First-principles data

Within DFT-PBEsol, Ba2MoWO8 [I-4] is found to have a V/N of 16.4 Å³ per atom. Within rev-vdW-DF2, hexagonal boron nitride [P-6m2] ((0001)-plane biaxial strain: +1.5%) is found to have a V/N of 9.1 Å³ per atom. Measurements on unstrained BN (F-43m) find a volume of 5.91 Å³/atom (diffraction). tetragonal lithium beryllium arsenide LiBeAs [P4/nmm] was studied in DFT-PBEsol, where its formation energy equals -0.49 eV per atom. Within DFT-r2SCAN, rhombohedral tungsten diboride [R-3m] is found to have a density of electronic states g(E) within roughly 0.2 eV on either side of the Fermi level of 0.289 states/eV per atom, an orientationally averaged unscreened plasma frequency of 6.813 eV, a ħω_p,ab of 6.133 eV, a c-axis Drude plasma frequency of 8.003 eV, an orientation-averaged ρλ product of 8.266 10⁻¹⁶ Ω m² and an in-plane ρλ product of 9.541 10⁻¹⁶ Ω m². NbWC [Pmn21] was studied in DFT-r2SCAN, where its polycrystalline longitudinal sound velocity equals 6.454 km s⁻¹, its S-wave velocity of the polycrystalline material equals 3.602 km s⁻¹ and its elastic Debye temperature θD equals 506.2 K. KZnSb [P63/mmc] was studied in PET-OMAD-S (machine-learned potential), where its c44 equals 11.65 GPa, its polycrystalline Poisson's ratio ν (Hill average) equals 0.211, its polycrystalline longitudinal sound velocity equals 3.611 km s⁻¹, its S-wave velocity of the polycrystalline material equals 2.187 km s⁻¹ and its elastic Debye temperature θD equals 230.4 K. orthorhombic B2NP [Amm2] was studied in PBE+D3(BJ), where its lattice parameter a equals 2.871 Å, its unit-cell parameter b equals 3.261 Å, its lattice parameter c equals 8.942 Å, its theoretical density equals 2.642 g/cc, its nearest-neighbor distance averaged over all atoms equals 1.560 Å and its shortest center-to-vertex distance in the P coordination polyhedron equals 1.844 Å. tetragonal Ti2VC2N [I4mm] was studied in DFT (LDA), where its density of electronic states g(E) within roughly 0.2 eV on either side of the Fermi level equals 0.420 states/eV per atom.